First-principles data

Sc3Cu2Sn3 (P-62m)
functional: PET-OMat-S (machine-learned potential)
frequency of the lowest Γ-point optical mode (negative values denote imaginary frequencies): 77.42 1/cm

Cu2ZrTe3 (C2/m), under 2 GPa pressure
functional: r2SCAN
volume per atom: 24.4 Å3/atom

B3PAsSb (P3m1), at 8 GPa
functional: sX-LDA
volume per atom: 13.2 Å3/atom

LiAlSe2 (P-3m1)
functional: HSE06
calculated Eg: 2.64 eV
measured: LiAlSe2 (Pna21): band gap = 3.6 eV (powder, optical band gap)

Nb4ZnSiC2 (P-6m2)
functional: rev-vdW-DF2
mean density of states in a window of roughly ±0.2 eV centred on EF: 0.436 states/eV per atom

Cs3KLi2P2 (Pm), +2.25% shear strain between [001] and [010]
functional: PBEsol
remark: without LO-TO splitting
ω_max(Γ): 507 1/cm

theta-alumina (C2/m), +2% (001) biaxial strain
functional: PBEsol
frequency of the lowest Γ-point optical mode (negative values denote imaginary frequencies): 186.2 1/cm
average electronic part of the relative permittivity: 3.220
isotropically averaged refractive index n(λ → ∞): 1.794
measured: unstrained Al2O3 (R-3c): electronic permittivity = 3.1 (single crystal, 300 K); unstrained Al2O3 (corundum, R-3c): refractive index = 1.77 (298 K)

Ru3InSiGe (I4/mmm)
functional: BEEF-vdW
volume per atom: 14.6 Å3/atom

SrCaZnAs2 (Cmc21), +1.6% (100) biaxial strain
functional: PET-OMAD-S (machine-learned potential)
volume per atom: 24.9 Å3/atom

Pb4GeSn3 (Cmm2), +1.2% uniaxial strain along [001]
functional: PBEsol
mean density of states in a window of roughly ±0.2 eV centred on EF: 0.203 states/eV per atom
strain energy: 0.530 meV atom⁻¹
stress along the uniaxial loading direction (positive for tension): 0.330 GPa

TaV3C4 (Pm-3m)
functional: r2SCAN-L
volume per atom: 9.7 Å3/atom

PbSn3Te4 (Cmmm)
functional: PET-OMat-S (machine-learned potential)
remark: without LO-TO splitting
ω_max(Γ): 112 1/cm

Y3Ag2Ga (P4/mmm)
functional: rev-vdW-DF2
formation energy from the elements: -0.45 eV per atom

Pd2AuZn3 (P4/mmm)
functional: vdW-DF3-opt1
mean density of states in a window of roughly ±0.2 eV centred on EF: 0.277 states/eV per atom

Ta5Mo3 (Pmm2)
functional: EAM (force field)
K0: 216 GPa

La3Sb2Te (P-3m1)
functional: PET-OMat-S (machine-learned potential)
G_VRH: 26.55 GPa
Hill-averaged Young's modulus: 67.98 GPa
elastic stiffness c11: 86.49 GPa
elastic stiffness c12: 27.90 GPa
elastic stiffness c13: 41.07 GPa
elastic stiffness c33: 70.75 GPa

Ta2NbCN2 (Imm2)
functional: PBEsol
Debye characteristic temperature from elastic data: 556.8 K

MgCd3Hg2S6 (P3m1), +1.6% uniaxial strain along [11-20], other dimensions held
functional: SevenNet-l3i5+D3(BJ) (machine-learned potential)
remark: without LO-TO splitting
ω_max(Γ): 336 1/cm

ScHf4Ti (Amm2), -2.4% (100) biaxial strain
functional: HSE06
mean density of states in a window of roughly ±0.2 eV centred on EF: 0.473 states/eV per atom
strain energy: 16.84 meV atom⁻¹
mean in-plane stress σ∥ (positive = tensile): -5.401 GPa

TiTaWCu (F-43m)
functional: HSE06
remark: without LO-TO splitting
ω_max(Γ): 239 1/cm

MgCN2 (P63/mmc)
functional: r2SCAN
frequency of the lowest Γ-point optical mode (negative values denote imaginary frequencies): 34.57 1/cm
lattice thermal conductivity at 300 K, averaged over x, y and z: 24.46 W m⁻¹ K⁻¹
phonon thermal conductivity perpendicular to the c-axis at 300 K: 24.21 W m⁻¹ K⁻¹
c-axis phonon thermal conductivity κph at T = 300 K: 24.98 W m⁻¹ K⁻¹
mean phonon thermal conductivity κph at 300 K, excluding phonon-isotope scattering: 25.26 W m⁻¹ K⁻¹

Li3LaAs2 (P-3m1)
functional: LDA
volume per atom: 18.2 Å3/atom

Nb5Mo3 (P4/mmm)
functional: SevenNet-l3i5 (machine-learned potential)
remark: without LO-TO splitting
ω_max(Γ): 191 1/cm

Co4Ti3Ni (Im-3m)
functional: vdW-DF-cx
total magnetic moment per atom: 0.10 μ_B/atom